First-principles data

Compound & Space group & System & Theory & Remark & Result & expt. \\
\hline
LuBiO4 & P2/c & - & PBEsol & - & bulk modulus B$_{0}$ 143 GPa & - \\
zircon-type hafnium(IV) silicate & - & - & PET-OMat-S+D3(BJ) (machine-learned potential) & - & mean κ$_{lat}$ (T = 300 K) 18.84 W/m-K; κ$_{lat}$ ⊥ c at room temperature 17.62 W/m-K; κ$_{L}$ along the c axis at room temperature 21.27 W/m-K; average lattice thermal conductivity of the isotopically pure crystal at room temperature 18.97 W/m-K & thermal conductivity = 13.3 W/(m K) (polycrystal, 97.6% dense, 303 K, laser flash and hot disk), thermal conductivity = 11 W/(m K) (polycrystal, 295 K) \\
ordered Mg$_{0.5}$Hg$_{0.5}$Te & I$\bar{4}$2d & - & PBEsol+D3(BJ) & - & formation energy from the elements -0.4 eV per atom & - \\
TiWS$_{2}$Se$_{2}$ & R3m & using the WSnS$_{2}$Se$_{2}$ cell parameters & HSE06 & - & calculated E$_{gap}$ 0.0 eV & - \\
ordered BaHf$_{0.5}$Zr$_{0.5}$Au$_{2}$Ga$_{2}$ & Imm2 & - & SevenNet-l3i5 (machine-learned potential) & - & G$_{H}$ 18.02 GPa; isotropic Young's modulus in the Voigt–Reuss–Hill (VRH) scheme 49.20 GPa; maximum zone-centre phonon frequency ω$_{max}$ of the modelled cell 180.1 cm⁻¹; alloy formation enthalpy from the P$\bar{6}$m2 parent compounds BaHfAu$_{2}$Ga$_{2}$ and BaZrAu$_{2}$Ga$_{2}$ 0.329 meV/atom; Hill-averaged Poisson ratio 0.365; longitudinal wave velocity of the polycrystalline aggregate 3.014 km/s & - \\
Rh$_{4}$ZrMg$_{2}$Ge & P4/mmm & - & OFR2 & - & formation energy from the elements -0.7 eV per atom & - \\
BiYGd & I4/mmm & - & r2SCAN & - & magnetization M 2.9 μB per atom & - \\
Sc$_{2}$MgGeO$_{6}$ & R3 & using the MgSc$_{2}$SnO$_{6}$ cell parameters & r2SCAN & - & static relative permittivity 19 & - \\
WTaS$_{2}$Se$_{2}$ & P3m1 & +3% equibiaxial strain in (0001) & r2SCAN+D3(BJ) & - & density of electronic states g(E) within roughly 0.2 eV on either side of the Fermi level 0.442 states/eV per atom; strain energy per atom 27.53 meV/atom; average in-plane normal stress (+ tensile, − compressive) 7.023 GPa & - \\
AgCuNb$_{4}$ & P4mm & - & HSE06 & - & calculated E$_{gap}$ 0.0 eV & - \\
BiSbOS2 & P4/nmm & +3% biaxial strain in the (001) plane & r2SCAN+D3(BJ) & - & calculated E$_{gap}$ 0.4 eV & - \\
Fr2MoAgI6 & Fm-3m & - & mBJ & - & magnetization M 0.3 μB per atom & - \\
AlCuY$_{2}$ & Fm$\bar{3}$m & - & HSE06 & - & wavenumber of the lowest-lying optical phonon at the Brillouin zone centre (negative if imaginary) 70.17 cm⁻¹ & - \\
AlLiRb$_{2}$F$_{6}$ & P$\bar{3}$m1 & - & PET-MAD-S 1.6 (machine-learned potential) & - & bulk modulus B$_{0}$ 31 GPa & - \\
Rb2KAu3Bi2 & R-3m & at 2 GPa & MACE-MPA-0 (machine-learned potential) & without LO-TO splitting & ω$_{max}$(Γ) 160 cm⁻¹ & - \\
PtSr$_{2}$H$_{4}$ & I4/mmm & -2% equibiaxial strain in (001) & LDA+SOC & - & wavenumber of the lowest-lying optical phonon at the Brillouin zone centre (negative if imaginary) 95.87 cm⁻¹ & - \\
ordered Hg$_{0.5}$Zn$_{0.5}$Se & Pmc2$_{1}$ & - & HLE17 & - & electron effective mass m* 0.09 m0 & - \\
Hg$_{3}$Pb$_{4}$S$_{6}$Se & R3m & P = 1 GPa & B3PW91 & - & calculated E$_{gap}$ 1.5 eV & - \\
ZnCuAuAg & Pmmm & - & PBEsol & without LO-TO splitting & ω$_{max}$(Γ) 193 cm⁻¹ & - \\
InAlBAs3 & Pmn2_1 & - & PET-OMAD-S (machine-learned potential) & - & mean atomic volume 21 Å³/atom & - \\
HfCo$_{2}$Ge$_{2}$ & I4/mmm & - & WC & - & density of electronic states g(E) within roughly 0.2 eV on either side of the Fermi level 0.611 states/eV per atom & - \\
BaRhAsO6 & P312 & - & SOGGA & - & mean atomic volume 14 Å³/atom & - \\
GaAuSr$_{4}$ & P4/mmm & - & MACE-MPA-0 (machine-learned potential) & - & wavenumber of the lowest-lying optical phonon at the Brillouin zone centre (negative if imaginary) 28.41 cm⁻¹ & - \\
In3GaAlP5 & Cm & - & r2SCAN & - & static relative permittivity 12 & - \\
WTiGe$_{4}$ & F222 & - & HISS & - & calculated E$_{gap}$ 0.0 eV & - \\
Ca$_{3}$BBiO$_{3}$ & P6$_{3}$/mmc & - & HSE06 & - & calculated minimum vertical band gap 2.581 eV & - \\
SnHfS$_{4}$ & Pnc2 & - & PBEsol & - & mean atomic volume 22 Å³/atom & - \\
AlBP$_{2}$ & P3m1 & P = 1.5 GPa & PET-OMAD-S (machine-learned potential) & - & mean κ$_{lat}$ (T = 300 K) 60.53 W/m-K; κ$_{lat}$ ⊥ c at room temperature 64.53 W/m-K; κ$_{L}$ along the c axis at room temperature 52.53 W/m-K; average lattice thermal conductivity of the isotopically pure crystal at room temperature 61.50 W/m-K & - \\
ZnMg$_{5}$O$_{6}$ & P$\bar{4}$m2 & - & SevenNet-l3i5 (machine-learned potential) & - & mean atomic volume 15 Å³/atom & - \\
ordered AlAs$_{0.75}$Sb$_{0.25}$ & Pmm2 & +1% equibiaxial strain in (001) & DD-r2SCANH & - & calculated E$_{gap}$ 1.6 eV & - \\
PtW & Pmma & - & HSEsol+SOC & - & density of electronic states g(E) within roughly 0.2 eV on either side of the Fermi level 0.409 states/eV per atom; Fermi velocity averaged over the Fermi surface 5.326 10⁵ m/s & - \\
LiZrPdGa & F-43m & - & SOGGA & doubtful & static relative permittivity 27 & - \\